Calculated properties

Within r²SCAN, SnBa2Li in Pnma is found to have a magnetic moment of 0.0 μB per atom.
BiIn3Te2 in I4/mmm was studied in r2SCAN+rVV10, where its elongation of the equilibrium shape equals 1.1, its flatness of the equilibrium shape equals 1, its mean surface energy of the equilibrium shape equals 0.44 J/m² and its formation energy of a 5 nm particle equals -0.165 eV per atom.
YZr2Nb4Ge2Si2 in Immm was studied in r²SCAN, where its volume equals 19 Å³ per atom.
ordered ZnSe0.75S0.25 (11-20) in R3m was studied in r²SCAN, where its ionization energy equals 6.0 eV.
Within r2SCAN+U, VCuO4 in P-1 is found to have an energy of a vacancy of O in a face of -0.06 eV.
IrNi3La4 in R-3m was studied in r²SCAN, where its largest atomic moment equals 0.08 μB, its magnetisation equals 0.00 T, its size of the spin polarisation at Fermi level equals 0.00 % and its lead of parallel spins over the best other order equals -7 meV per magnetic atom.
Ca3Co2PdN2 in P-4m2 (elements: metals) was studied in r²SCAN, where its energy of the cheapest swap of two unlike atoms equals 2.13 eV.
Within r²SCAN, Ga2RhNiPa in P4/nmm is found to have a density of 10.66 g/cm³, an energy above competing phases of 44 meV/atom, a cohesive energy of 5.06 eV/atom and a states at Fermi level of 0.62 per eV per atom.
Within HSE06, ReMo2AuBi4O16 in P1 is found to have a calculated least direct gap of 1.78 eV.
Within r2SCAN+rVV10, B3AsP2 (0 1 0) in Cmc21 is found to have an ionization energy of 5.1 eV.
NbIr4Zn3 in C2/m was studied in PBEsol, where its volume equals 14 Å³ per atom.
Within r²SCAN, Fe3Mo3SiP2 in P-62m is found to have a magnetic moment of 0.0 μB per atom.
Within r²SCAN, MgLaBaSbO6 in Pc is found to have a density of 6.55 g/cm³, an energy above competing phases of 22 meV/atom and a cohesive energy of 5.55 eV/atom.
Within r²SCAN, Ir3Ge2 in Cmcm is found to have a bulk modulus of 249 GPa.
Zr2Fe3Ni in Pmma was studied in r²SCAN, where its density equals 7.69 g/cm³, its energy above competing phases equals 47 meV/atom, its cohesive energy equals 5.22 eV/atom and its states at Fermi level equals 0.83 per eV per atom.
When MgCr2O4 (Fd-3m) is measured, the volume is 10.33 Å³/atom (diffraction). spinel magnesium chromite was studied in r2SCAN+U, where its volume equals 10 Å³ per atom.
LiIn2Al2Sb3Te2 in I-4m2 was studied in HSE06, where its calculated band gap equals 1.2 eV.
The (10-10) surface of NiAs-type PtBi in P63/mmc was studied in RPBE, where its adsorption energy of H by RPBE equals -0.32 eV.
Within r²SCAN, Pt23Ti3Mg2 in R-3m is found to have a shear modulus of 90 GPa and a Young's modulus of 241 GPa.
Pt2Ru3 in P4/nmm was studied in r²SCAN, where its density equals 16.19 g/cm³, its energy above competing phases equals 5 meV/atom, its cohesive energy equals 6.07 eV/atom and its states at Fermi level equals 0.78 per eV per atom.
The (001) surface of RbPb2I5 in I4/mcm (against: water) was studied in r2SCAN+rVV10 (remark: about 1.4 eV more on a face of like energy), where its semilocal ionisation energy equals 5.21 eV and its semilocal electron affinity equals 2.94 eV.
Within HSE06, W3Mg3La4O18 in P-3 is found to have a calculated least direct gap of 4.08 eV and a density of 6.74 g/cm³.
Within r²SCAN, In5Hf6Sc13Sr4C8O4 in I4/mmm is found to have a formation energy of -1.2 eV per atom.
Within r²SCAN, TmV31C31H in Cm is found to have a formation energy of -0.5 eV per atom.